When orthorhombic magnesium silicon nitride [Pna21] is calculated with DFT (PBEsol), the ΔEf is -1.3 eV atom⁻¹.

When ZrMgN2 [R-3m] (-2% biaxial strain in the (0001) plane) is calculated with DFT (PBEsol), the average volume per atom is 11 Å³/atom.

Experimentally, Se (P3121) has a volume of 27.26 Å³/atom (diffraction). We ran rVV10 on trigonal selenium [P3121] and found that its average volume per atom is 27 Å³/atom.

When ZrHfSe2Te2 [Cm] (-1.5% biaxial strain in the (100) plane) is calculated with rVV10, the average volume per atom is 28 Å³/atom.

We ran r2SCAN meta-GGA on Sn3ZrO8 [Immm] and found that its shear sound speed (polycrystalline) is 3.890 km/s and its ΘD (elastic) is 559.3 K.

We ran GW (G₀W₀@LDA) on Na3TeF [Pm-3m] (at 2 GPa) and found that its computed min. direct gap is 4.406 eV.

When TiIr2Cu [I4/mmm] is calculated with TM, the density of electronic states g(E) within roughly 0.2 eV on either side of the Fermi level is 0.865 states/eV per atom and the Fermi-surface average of vF is 3.635 10⁵ m/s.

We ran HSE06 hybrid DFT on AlNb2Ta [P4/mmm] and found that its ΔEf is -0.2 eV atom⁻¹.

When HfZr5Ga3O3 [Cm] is calculated with r2SCAN meta-GGA, the average volume per atom is 16 Å³/atom.

We ran DFT (PBEsol) on IrSr2 [Fm-3m] and found that its density of electronic states g(E) within roughly 0.2 eV on either side of the Fermi level is 0.877 states/eV per atom, its Fermi-surface average of vF is 3.619 10⁵ m/s, its Voigt–Reuss–Hill shear modulus is 17.44 GPa, its VRH Young's modulus is 46.02 GPa, its C11 is 93.41 GPa and its C12 is 17.01 GPa.

We ran HSE06 hybrid DFT on BaMgCu2P2 [P-3m1] (-0.5% biaxial strain in the (11-20) plane) and found that its energy difference ΔE with respect to the unstrained lattice is 0.453 meV/atom and its mean in-plane normal stress in the tension-positive convention is -0.785 GPa.

We ran TM on TlCs3F4 [R3m] (+1% biaxial strain in the (0001) plane) and found that its average volume per atom is 26 Å³/atom.

We ran DFT (PBEsol) on CuBaP [P63/mmc] and found that its average volume per atom is 22 Å³/atom.

We ran DFT-LDA on LaSrBa2O4 [C2/m] and found that its density of electronic states g(E) within roughly 0.4 eV on either side of the Fermi level is 0.234 states/eV per atom.

When MoCr3Ti2 [R-3m] is calculated with PBEsol+DMFT, the maximum dynamically screened moment of a d shell in the paramagnetic state is 0.152 μB, the max. instantaneous d moment is 2.008 μB and the quasiparticle mass enhancement is 1.229.

When SnCdAgCuS4 [I-4] is calculated with r2SCAN meta-GGA, the ΔEf is -0.5 eV atom⁻¹.

We ran HISS+SOC on GaAl2InAs2Sb2 [Pm] (+1.5% biaxial strain in the (010) plane, other dimensions held) and found that its computed bandgap energy is 0.8 eV.

We ran WC on YAuS2 [R-3m] and found that its computed bandgap energy is 1.7 eV.

We ran HSE06+D3(BJ) on GaNaSTe [P-3m1] (on the lattice of InGaSTe) and found that its lowest q = 0 optical phonon frequency ν_opt (minus sign if imaginary) is -82.27 1/cm.

We ran PET-OMAD-S (machine-learned potential) on NbCaNO2 [P4mm] and found that its average volume per atom is 13 Å³/atom.

When YLi3As2 [P-3m1] is calculated with DFT (PBEsol) (remark: without LO-TO splitting), the ω_max(Γ) is 453 1/cm.

When YInO2S [P4mm] is calculated with DFT (PBEsol), the me* is 0.24 m0.

Experimentally, PtS2 (P-3m1) has a band gap of 0.95 eV (layer-type structure). We ran HSE06+D3 on 1T-platinum disulfide and found that its computed bandgap energy is 1.4 eV.

We ran revTPSS on SrNi3Si2 [P6/mmm] and found that its density of electronic states g(E) within roughly 0.2 eV on either side of the Fermi level is 0.672 states/eV per atom.

We ran DFT (PBEsol) on Ag3CsBr4 [Pm-3m] and found that its me* is 0.21 m0.

We ran DFT (PBEsol) on Sc4As3Sb [Cmmm] and found that its density of electronic states g(E) within roughly 0.2 eV on either side of the Fermi level is 0.156 states/eV per atom, its Voigt–Reuss–Hill shear modulus is 50.95 GPa, its VRH Young's modulus is 127.8 GPa, its Poisson's ratio νH in the Hill approximation is 0.254, its longitudinal wave speed cL in a polycrystal is 5.450 km/s and its shear sound speed (polycrystalline) is 3.129 km/s.

When Mg3Rb2GeP4 [C222] is calculated with DFT (PBEsol) (remark: doubtful), the hole effective mass (harmonic mean over directions) is 0.863 m0.

When KSeO2Cl [P21/m] is calculated with r2SCAN meta-GGA (remark: doubtful), the me* is 0.53 m0.

When NbMoTe4 [P-6m2] is calculated with r2SCAN meta-GGA (remark: doubtful: it includes the strain energy of another functional's geometry), the ΔEf is -0.4 eV atom⁻¹.

When GaLiNiSr [R3m] is calculated with r2SCAN meta-GGA, the lowest q = 0 optical phonon frequency ν_opt (minus sign if imaginary) is 75.91 1/cm.

When Zn3BeS2TeSe [Amm2] is calculated with HSE06 hybrid DFT (remark: doubtful: it includes the strain energy of another functional's geometry), the BeZn3S2Se2–BeZn3S2Te2 mixing energy (Amm2 endmembers as reference) is -14.53 meV/atom.

Experimentally, unstrained HfGe2 (Cmcm) has a volume of 18.03 Å³/atom (diffraction). When hafnium digermanide [Cmcm] (-1.5% biaxial strain in the (001) plane) is calculated with r2SCAN meta-GGA, the average volume per atom is 17 Å³/atom.